Calculated properties

At the MS2 level, brannerite-type MgV2O6 shows a formation energy from the elements of -2.52 eV/atom. As measured, it has a formation enthalpy of -526.19 kcal/mol (298 K).
At the DFT (LDA) level, LiZnPO4 (Cc) shows a calculated energy gap of 4.43 eV.
At the DFT (r2SCAN) level, delta-MoN (P63mc) shows a net magnetic moment μ of 0.00 Bohr magnetons per atom.
At the OFR2 level, Ge1 Ru2 Ti1 (Fm-3m, no. 225) shows a formation energy from the elements of -0.71 eV/atom.
According to DFT (LDA), NdScO3 (Pnma) has an a of 5.724 Å, a length of lattice vector b of 7.889 Å and a cell parameter along the c axis of 5.497 Å. Experimentally, it has a = 5.777, b = 8.007, c = 5.581 Å (diffraction, on the paper's own axes).
At the RPBE level, spinel CdFe2O4 (Fd-3m, no. 227) shows a formation energy from the elements of -1.04 eV/atom. Experiment gives it a formation enthalpy of -1069.8 kJ/mol, or -1.584 eV/atom.
According to DFT-PBE, xenotime YPO4 (I41/amd, no. 141) (remark: the highest of several in any direction) has an ωLO(Γ) of 1135 cm^-1.
According to vdW-DF2, cementite-type Pd3Si has a mean atomic volume of 16.4 A^3/atom.
At the r2SCAN0 level, TaNi3 (P21/m) shows a net magnetic moment μ of 0.00 Bohr magnetons per atom.
At the HSEsol level, 2H-WSe2 (P63/mmc, no. 194) shows a formation energy from the elements of -0.68 eV/atom. When it is measured, the formation enthalpy is -190 kJ/mol (at 298 K).
At the PBE0 level, TlCl (Pm-3m) shows a zone-center TO phonon frequency of 27.3 cm^-1. Experiment gives it a zone-centre TO phonon of 63.2 cm⁻¹.
According to r2SCAN+D3, Ga1 S9 Sb1 Sm4 (Aea2, no. 41) has an a of 13.632 Å, a length of lattice vector b of 13.993 Å and a cell parameter along the c axis of 14.211 Å. As measured, it has a = 13.64, b = 13.983, c = 14.166 Å (293 K, diffraction, on the paper's own axes).
According to hybrid DFT (HSE06), LiI (Fm-3m) (remark: of the electrons alone, at long wavelengths) has an optical index n of 1.97 and a birefringence Δn of 0.000. In the lab, it shows a refractive index of 1.955 (at 589 nm, 298 K).
According to LAK, Ca2 Cu1 O3 (Immm, no. 71) has a formation energy from the elements of -2.45 eV/atom.
According to DFT-PBEsol, Fe2 Ga1 Mn1 (Fm-3m, no. 225) has a formation energy from the elements of -0.09 eV/atom.
At the r2SCANh level, Ag2 O2 Pd1 (Immm, no. 71) (at the r²SCAN equilibrium geometry) shows a calculated Eg (direct) of 1.96 eV.
According to DFT (r2SCAN), B2 ScCu has a mean atomic volume of 16.9 A^3/atom. In the lab, it shows a volume of 17.26 Å³/atom (diffraction).
At the r2SCAN+rVV10 level, chalcopyrite CuAlS2 shows an a of 5.277 Å and a cell parameter along the c axis of 10.448 Å. When it is measured, a = 5.323 Å.
According to r2SCAN+rVV10, B2 HfRu (Pm-3m, no. 221) has a net magnetic moment μ of 0.00 Bohr magnetons per atom.
At the PET-OMat, harmonic, on a structure that the potential relaxed and DFT didn't level, rock-salt CaSe (Fm-3m, no. 225) shows a zone-center TO phonon frequency of 169 cm^-1. As measured, it has a zone-centre TO phonon of 168 cm⁻¹.
At the G₀W₀@r2SCAN level, Cs2 P2 Se6 Sn1 (P21/c, no. 14) (geometry: r2SCAN-rVV10) shows a calculated energy gap of 3.29 eV. Experiment gives it a band gap of 2.06 eV (monoclinic).
At the vdW-DF3-opt2 level, Ba2 Cu3 Na1 S5 (C2/m, no. 12) shows a mean atomic volume of 20.9 A^3/atom. As measured, it has a volume of 21.12 Å³/atom (150 K, diffraction).
At the HSE06+D3 level, Ge1 Ru2 V1 (Fm-3m, no. 225) shows a m_spin(V) of 1.06 Bohr magnetons.
At the BLYP level, NaVSi2O6 (C2/c) shows an isotropic shear modulus of 66.3 GPa, an isotropic Young's modulus of 166 GPa, a ν_iso of 0.250, a C11 of 194 GPa, a C12 of 80.6 GPa and a C13 of 48.3 GPa.